cubic magnesium stannide
functional: CHGNet 0.3.0 (machine-learned potential)
atomic volume: 26 Å³/atom
measured: volume 25.73 Å³/atom (diffraction)

PbSi2C3 (space group P3m1)
functional: PET-OMat-S (machine-learned potential)
remark: without LO-TO splitting
highest Γ-point phonon frequency: 849 cm-1

WNbC$_{2}$ (space group P4/mmm, no. 123), fixed TaNbC$_{2}$ cell
functional: PET-OMat-S (machine-learned potential)
compression modulus: 267 GPa

InGaO$_{3}$ II, -1.5% [0001] uniaxial strain
functional: GGA-PBEsol
average lateral strain: 0.493 %

SC16 gallium arsenide
functional: revPBE
atomic volume: 23 Å³/atom
measured: GaAs (F-43m): volume 22.59 Å³/atom (diffraction)

ZrSe2 (space group P-3m1)
functional: PBE+D3(BJ)
compression modulus: 35 GPa

Sr$_{3}$PbF$_{8}$ (space group Cmmm, no. 65)
functional: PBE+D3
average electron effective mass: 0.95 m0

PtBi$_{4}$ (space group P4/nbm, no. 125), strained +5.4% in shear between [110] and [001]
functional: GGA-PBE
⟨d$_{NN}$⟩: 2.946 Å
shortest Pt–X distance (X in the first shell): 2.938 Å
maximum first-shell bond length around platinum: 2.978 Å